First-principles data

HfZrVTe6 (Cm), no spin | DFT-r2SCAN | density of states within about 0.4 eV of the Fermi energy 0.664 states/eV per atom
Br2Cl4Rb2S (I4/mmm, No. 139) | DFT-HSE06 | formation enthalpy -0.9 eV per atom
ordered Ba0.25Ca0.75S (Cmmm, No. 65), ordered, space group Imma | DFT-HSE06 | density 3.126 g/cm3 | average nearest-neighbor distance 2.895 Å | unit cell dimension a 8.354 Å | lattice parameter b 11.79 Å | unit-cell parameter c 4.161 Å
L10 IrV (P4/mmm, No. 123) | DFT-HSE06 | Debye temperature (elastic) 417.6 K
CoSe8V4 (C2/m, No. 12), at the lattice parameters of Ti4CoSe8 | DFT-HSE06 | density of states within about 0.4 eV of the Fermi energy 0.184 states/eV per atom | spin polarisation near the Fermi level 89.19 % | largest local magnetic moment (spin contribution) 1.721 Bohr magnetons
O6Pd2Zr (P-31m, No. 162) | DFT-r2SCAN | C13 175.6 GPa | C33 238.0 GPa | C44 131.9 GPa | Poisson's ratio from the Hill-averaged bulk and shear moduli 0.313 | aggregate compressional wave velocity VP 7.236 km/s | aggregate shear-wave velocity VS 3.775 km/s
CGaTaZr (P-6m2, No. 187) | DFT-r2SCAN | formation enthalpy -0.7 eV per atom
BaBiO6Rh (P-31c, No. 163) | BEEF-vdW | largest local magnetic moment (spin contribution) 1.003 Bohr magnetons
Hf7N4Ta (P3m1, No. 156), biaxial ε∥ = +0.8%, (0001) plane | DFT-HSE06 | density of states within about 0.4 eV of the Fermi energy 0.419 states/eV per atom | E_strained − E_unstrained 2.533 meV atom⁻¹ | mean in-plane stress (negative in compression) 3.409 GPa
LuNOV (P4/mmm, No. 123) | WC (remark: doubtful: it includes the strain energy of another functional's geometry) | formation enthalpy -2.0 eV per atom
MgSe2 (P-3m1, No. 164) | rev-vdW-DF2 | calculated bandgap 0.0 eV
Cs2F6Re (P-3m1, No. 164), +1.5% biaxial strain in (0001), no Poisson relaxation | DFT-HSE06 | largest local magnetic moment (spin contribution) 1.558 Bohr magnetons
AlCNb2 (P63/mmc, No. 194), at the lattice parameters of Zr2AlC | WC | calculated bandgap 0.0 eV; vs lab value: unstrained AlCNb2 (MAX phase, P63/mmc): band gap = 0 eV (a metal, no gap)
SSbSc2 (R-3m, No. 166) | GAM | formation enthalpy -0.8 eV per atom
ZnN2O6 (Pa-3), -2.4% uniaxial strain along [110], other dimensions held | PET-OMat-S+D3(BJ) (machine-learned potential) | E_strained − E_unstrained 1.444 meV atom⁻¹ | uniaxial stress (tension positive) -1.657 GPa
C4TaTi5 (P3m1, No. 156) | AM05 (remark: doubtful: it includes the strain energy of another functional's geometry) | formation enthalpy -0.7 eV per atom
Ga5AsSe4 (Immm) | DFT-r2SCAN | mean atomic volume 20 A^3/atom
CrGeRh2 (I4/mmm, No. 139) | MACE-MPA-0 (machine-learned potential) | formation enthalpy -0.3 eV per atom
Cl2NbO (C2/m, No. 12) | r2SCAN+D3(BJ) | mean atomic volume 20 A^3/atom
MoCo2Ti (I4/mmm) | DFT-PBEsol | mean atomic volume 12 A^3/atom
cubic F6K3Sc | PET-MAD-S 1.6 (machine-learned potential) | formation enthalpy -3.5 eV per atom
AgInSe4Zn2 (Pm, No. 6) | SG4 | lowest q = 0 optical phonon frequency ν_opt (minus sign if imaginary) 13.58 cm⁻¹
AuCu2Hf3Zn3 (P-62m, No. 189) | TM | formation enthalpy -0.3 eV per atom
CdI2-type HfSe2 | MN12-SX | calculated minimum direct band gap 2.294 eV | directionally averaged hole effective mass (harmonic mean) 0.291 m0; vs lab value: smallest direct gap = 2.02 eV (1T, reflectivity)
ordered Ga0.2Al0.8P0.8As0.2 (R3m, No. 160) | DFT-r2SCAN | calculated bandgap 1.7 eV
IrCu (Pm-3m) | DFT-HSE06 | K0 246 GPa
CuIn2Pd6 (C2/m, No. 12) | PET-OMat-S (machine-learned potential) | mean atomic volume 16 A^3/atom
La2Ni4Sb2CN (C2/m), -0.75% uniaxial strain along [010] | DFT-PBEsol | mean atomic volume 16 A^3/atom
InPt6Sb (P4/mmm, No. 123) | DFT-HSE06 (remark: doubtful: it includes the strain energy of another functional's geometry) | formation enthalpy -0.5 eV per atom
In2Mg3O6 (R3m, No. 160) | DFT-PBEsol | lowest q = 0 optical phonon frequency ν_opt (minus sign if imaginary) 57.56 cm⁻¹ | orientationally averaged electronic relative permittivity εr,∞ 3.944 | polarization-averaged long-wavelength refractive index 1.986
AgAsSb (P213, No. 198), at 1 gigapascals | LDA+SOC | calculated bandgap 0.0 eV
AgNi2SbTe4 (I-42m) | DFT-r2SCAN | mean atomic volume 28 A^3/atom